Calculated properties

Formula & Space group & System & Method & Remark & Result & lab value \\
\hline
calcite-type iron(III) borate & - & - & r2SCAN meta-GGA & - & m$_{spin}$(Fe) 3.94 μB & ordered moment = 4.7 μB (for Fe, at 77 K) \\
cubic Y2O3 & Ia-3 & - & r2SCAN meta-GGA & - & average volume per atom 15 Å^3/atom & volume = 14.91 Å³/atom (diffraction) \\
rock salt sodium bromide & Fm$\bar{3}$m, #225 & - & PBE+D3 & without LO-TO splitting & ω$_{max}$(Γ) 146 cm^-1 & NaBr (Fm-3m): highest zone-centre phonon = 135 cm⁻¹ (film, far-infrared transmission) \\
B1 caesium fluoride & - & - & r2SCAN0 & - & isotropic shear modulus 11.0 GPa; polycrystalline Young's modulus E 29.1 GPa; isotropic transverse contraction ratio 0.320; elastic tensor component C$_{11}$ 52.8 GPa; elastic tensor component C$_{12}$ 14.0 GPa; elastic tensor component C$_{13}$ 14.0 GPa & shear modulus = 9.61 GPa (NaCl structure, polycrystal, 298 K, Voigt-Reuss-Hill average of single-crystal constants, from single-crystal elastic constants), Young's modulus = 25.41 GPa (NaCl structure, polycrystal, 298 K, Voigt-Reuss-Hill average of single-crystal constants, from single-crystal elastic constants), Poisson's ratio = 0.318 (Voigt-Reuss-Hill average of Haussühl's measured elastic constants), C11 = 44.06 GPa (NaCl structure, single crystal, 298 K, adiabatic, ultrasonic), C12 = 13.8 GPa (NaCl structure, single crystal, 298 K, adiabatic, ultrasonic) \\
ZnSO$_{4}$·7H$_{2}$O & P2$_{1}$2$_{1}$2$_{1}$, #19 & - & rev-vdW-DF2 & - & formation energy -1.1 eV per atom & formation enthalpy = -3078.5 kJ/mol for ZnSO4(H2O)7, or -1.1817 eV/atom (goslarite, 298 K) \\
Nb5Si3 & I4/mcm & - & optB86b-vdW & - & formation energy -0.7 eV per atom & formation enthalpy = -452.2 kJ/mol \\
Re$_{2}$P & Pnma, #62 & - & r2SCANh & - & lattice constant a 5.505 Å; unit-cell parameter b 2.941 Å; lattice constant c 10.014 Å & a = 5.54, b = 2.939, c = 10.04 Å (diffraction, on the paper's own axes) \\
lacunar spinel V$_{4}$GaSe$_{8}$ & F$\bar{4}$3m, #216 & - & RPBE & - & magnetization M 0.4 μ_B/atom & V4GaSe8 (rhombohedral lacunar spinel, R3m): saturation moment per atom = 0.06462 μB (single crystal, in a saturating field, SQUID magnetometry) \\
rubidium hexafluorozirconate & P$\bar{3}$m1, #164 & - & PBE0 & - & maximum phonon frequency at Γ with the non-analytical term correction 579 cm^-1 & - \\
B1 barium monosulfide & - & - & MS2 & - & formation energy -2.3 eV per atom & formation enthalpy = -443.5 kJ/mol, or -2.298 eV/atom (NaCl type, 298 K) \\
CrSc$_{3}$O$_{6}$ & R$\bar{3}$, #148 & - & r2SCAN+D3 & the highest of several in any direction; with HSE06's ε∞ & ν$_{LO}$(Γ) 764 cm^-1 & - \\
1T-TiSe2 & P-3m1 & - & rev-vdW-DF2 & - & elastic tensor component C$_{33}$ 44.0 GPa; elastic tensor component C$_{44}$ 17.0 GPa; elastic tensor component C$_{66}$ 43.7 GPa & C33 = 39 GPa (trigonal, single crystal, inelastic neutron scattering), C44 = 14.3 GPa, C66 = 39 GPa (trigonal, single crystal, inelastic neutron scattering) \\
Nb$_{4}$Sr$_{5}$O$_{15}$ & P$\bar{3}$c1, #165 & - & DFT (PBE) & - & formation energy -2.9 eV per atom & - \\
zinc-blende InP & F-43m & - & revPBE+D3 & without LO-TO splitting & ω$_{max}$(Γ) 302 cm^-1 & highest zone-centre phonon = 305 cm⁻¹ (zinc blende, single crystal, 300 K, Raman scattering) \\
Bi$_{12}$GeO$_{20}$ & I23, #197 & - & DFT-LDA & - & formation energy -1.5 eV per atom & - \\
Tl-2212 (TBCCO-2212) & - & - & revPBE+D3 & - & lattice constant a 3.857 Å; lattice constant c 29.972 Å & a = 3.855, c = 29.31 Å (Tl-2212, polycrystal, powder X-ray diffraction) \\
LiNaHSiB$_{3}$O$_{8}$ & P2$_{1}$/c, #14 & - & r2SCANh & - & bulk elastic modulus 58 GPa & - \\
NaIn(TeO3)2 & Pbca & - & AM05 & - & lattice constant a 8.220 Å; unit-cell parameter b 13.695 Å; lattice constant c 10.759 Å & a = 8.265, b = 13.568, c = 10.673 Å (298 K, diffraction, on the paper's own axes) \\
MgFe2O4 & Imma & - & r2SCAN+rVV10 & - & m$_{spin}$(Fe) 3.79 μB & MgFe2O4 (spinel, Fd-3m): ordered moment = 3.89 μB (for Fe, Fe3+ on tetrahedral A site, 14 mol% Mg on A sites, neutron diffraction) \\
In$_{2}$La$_{2}$BaS$_{7}$ & Pbam, #55 & r²SCAN-relaxed geometry & B3LYP & - & calculated band gap 2.6 eV & - \\
orthorhombic tritantalum pentanitride & - & - & HSE06, corrected for spin-orbit coupling & - & formation energy -1.1 eV per atom & formation enthalpy = -849.8 kJ/mol (powder, high-temperature oxide melt drop solution calorimetry) \\
Sn$_{3}$MgCs$_{2}$Se$_{8}$ & P2$_{1}$2$_{1}$2$_{1}$, #19 & - & BEEF-vdW & - & calculated band gap 1.3 eV & band gap = 1.92 eV (orthorhombic) \\
LaPt & Cmcm & - & revPBE+D3 & - & formation energy -1.0 eV per atom & formation enthalpy = -199 kJ/mol, or -1.03 eV/atom (298 K, high temperature calorimetry) \\
matlockite-type BaClF & P4/nmm & - & BLYP & - & sound velocity, longitudinal 3.76 km/s; shear wave velocity 1.98 km/s; Debye temperature 225 K & - \\
calcium gadolinium oxoborate & Cm, #8 & crystal structure from r2SCAN with D4 dispersion & HSE06 hybrid DFT & on the structure from r²SCAN+D4 & ε$_{∞}$ 2.92 & - \\
hexagonal lanthanum oxysulphide & - & - & DFT-LDA & - & formation energy -3.4 eV per atom & formation enthalpy = -1724 kJ/mol (powder, average of compiled experimental values) \\
rock-salt ThC & Fm-3m & - & AM05 & - & lattice constant a 5.293 Å & a = 5.344 Å \\
CuAl2O4 & Fd-3m & - & HSE06+D3 & - & calculated band gap 2.8 eV & - \\
TiS3 & P21/m & - & BEEF-vdW & - & lattice constant a 5.086 Å; unit-cell parameter b 3.427 Å; lattice constant c 9.273 Å; β 96.78 ° & a = 4.948, b = 3.379, c = 8.748 Å (single crystal, single-crystal X-ray diffraction, on the paper's own axes) \\
Mo$_{3}$Ni$_{2}$O$_{8}$ & P6$_{3}$mc, #186 & - & LAK & - & average volume per atom 11 Å^3/atom & - \\
gamma-copper monoiodide & - & - & PET-OMat, harmonic, on a structure that the potential relaxed and DFT didn't & without LO-TO splitting & ω$_{max}$(Γ) 124 cm^-1 & highest zone-centre phonon = 133 cm⁻¹ (single crystal, 80 K, Raman) \\
monazite neodymium(III) phosphate & - & - & revPBE+D3 & - & elastic tensor component C$_{33}$ 188 GPa; elastic tensor component C$_{44}$ 54.4 GPa; elastic tensor component C$_{66}$ 50.6 GPa & - \\